r2SCAN meta-GGA gives TiTl₂Br₆ [C2/m] a calculated smallest direct gap of 1.704 eV.

DFT-LDA predicts that GeSi2 [I41/amd] (+0.8% biaxial strain in the (001) plane) has an average volume per atom of 20.7 Å³ per atom.

When LiO (P63/mmc) is measured, the volume is 8.37 Å³/atom (diffraction). HSE06 hybrid DFT predicts that lithium peroxide (LiO) [P6̄m2] has an average volume per atom of 8.2 Å³ per atom.

SCAN+rVV10 gives Pd₃NiO₄ [Fmmm] a density of states within about 0.4 eV of the Fermi energy of 0.275 states/eV per atom.

PET-MAD-S 1.6 (machine-learned potential) gives SnMoHf [I4/mmm] (remark: doubtful: the cell is unstable against strain in DFT) a polycrystalline shear modulus in the Voigt-Reuss-Hill approximation of 30.03 GPa, a polycrystalline Young's modulus (Hill) of 82.89 GPa, a second-order elastic constant C11 of 111.5 GPa, a second-order elastic constant C12 of 99.37 GPa, a second-order elastic constant C13 of 114.4 GPa and a second-order elastic constant C33 of 251.2 GPa.

DFT (PBEsol) predicts that Au₃PdScHf [Imm2] has a bulk modulus B of 161 GPa.

rVV10 predicts that AuC2N3 [Cmcm] (+2.4% biaxial strain in the (001) plane) has an average volume per atom of 14.8 Å³ per atom.

DFT (PBEsol) predicts that Ta₃Ge₅As [C2] (remark: without LO-TO splitting) has a highest phonon wavenumber at q = 0 (without LO–TO splitting) of 255 1/cm.

WC gives In₂Rh₃Nb [P4/mmm] (remark: doubtful: it includes the strain energy of another functional's geometry) a formation energy per atom of -0.44 eV atom⁻¹.

As measured, MgO2 (Pa-3) has an optical gap of 4.41 eV (nanostructure, UV-Vis absorption). r2SCAN meta-GGA predicts that pyrite-type magnesium peroxide ((001) plane strained biaxially by -1.5%) has a calculated E_gap of 4.71 eV.

HSE06 hybrid DFT gives SnCaC₄N₄S₄ [C2] a mass density of 2.431 g/cc, a ⟨dNN⟩ of 1.495 Å, a cell parameter a of 10.20 Å, a cell length b of 6.452 Å, a c lattice constant of 8.123 Å and a β (conventional cell) of 89.95 °.

HSE06 hybrid DFT gives Zr₂NbSiC₄ [P3m1] a calculated E_gap of 0.00 eV.

HISS predicts that Hf3ZrRh2 [P4mm] has a density of states within about 0.4 eV of the Fermi energy of 0.491 states/eV per atom.

DFT (PBEsol) predicts that NaClF₂ [P6₃/mmc] (remark: without LO-TO splitting) has a highest phonon wavenumber at q = 0 (without LO–TO splitting) of 602 1/cm.

PET-OMat-S (machine-learned potential) gives KCuS [P-6m2] (remark: without LO-TO splitting) a highest phonon wavenumber at q = 0 (without LO–TO splitting) of 223 1/cm.

BEEF-vdW gives Hg₄Mg₂Se₅S [Cm] ((100) plane strained biaxially by +1.5%) a strain energy per atom of 2.392 meV per atom and an avg. in-plane stress (+ = tension) of 0.873 GPa.

r2SCAN meta-GGA predicts that NbGaBa₂O₆ [Fm3̄m] has a mass density of 6.745 g/cc, a ⟨dNN⟩ of 2.175 Å, a cell parameter a of 8.068 Å and an average distance from the Nb site to its 6 nearest neighbors of 2.003 Å.

Experimentally, SrRuO3 (Pnma) has a volume of 12.08 Å³/atom (diffraction). HSE06 hybrid DFT predicts that SRO (SrRuO₃) [I4/mcm] has an average volume per atom of 11.9 Å³ per atom.

r2SCAN meta-GGA gives ZnRuBa₂O₆ [Fm3̄m] (-1% uniaxial deformation along [111]) (remark: not the ground state; without LO-TO splitting) a highest phonon wavenumber at q = 0 (without LO–TO splitting) of 719 1/cm.

r2SCAN meta-GGA gives AlY₃O [Pm3̄m] a cell parameter a of 4.719 Å, a mass density of 4.892 g/cc and a ⟨dNN⟩ of 2.555 Å.

HISS predicts that NiYB₂ [Amm2] has a lowest q = 0 optical phonon frequency ν_opt (minus sign if imaginary) of 146.9 1/cm.

PET-OMAD-S (machine-learned potential) gives stannite HgCu₂GeS₄ [I4̄2m] ((110) plane strained biaxially by -0.5%) a strain energy per atom of 0.368 meV per atom and an avg. in-plane stress (+ = tension) of -0.617 GPa.

r2SCAN meta-GGA gives SrCs₂H₄ [I4/mmm] (remark: without LO-TO splitting) a highest phonon wavenumber at q = 0 (without LO–TO splitting) of 1074 1/cm.

DFT (PBEsol) predicts that KAs₃ [I4/mcm] has a mass density of 3.517 g/cc.